Computed values

MACE-MPA-0 (machine-learned potential) gives ordered Ba0.5Ca0.5Cu2Si2 (Cmmm) a bulk modulus of 78 GPa.
HSE06 predicts that LiGaS2 (P-4m2) has a theoretical band gap of 3.43 eV. In experiments on LiGaS2 (orthorhombic Pna21), the band gap is 4.15 eV (single crystal, optical absorption).
HSE06+D3(BJ) gives TiTaSe (P4/nmm) a volume of 16.9 Å³/atom.
r2SCAN predicts that ordered Al0.25In0.75Te (Pm-3m) has an energy of formation of -0.33 eV/atom.
PBEsol gives Cd4PbSTe4 (R3m) a mean electron mass of 0.19 m_e.
WC gives Mg2NaInSe4 (Cm) a volume of 28.0 Å³/atom.
PET-MAD-S 1.6 (machine-learned potential) predicts that Cu2ZnI4 (I-42m) (remark: without LO-TO splitting) has a top optical phonon of 177 cm-1.
PET-OMAD-S (machine-learned potential) gives ordered Ga0.4Al0.6P0.4Sb0.6 (R3m) (remark: without LO-TO splitting) a top optical phonon of 365 cm-1.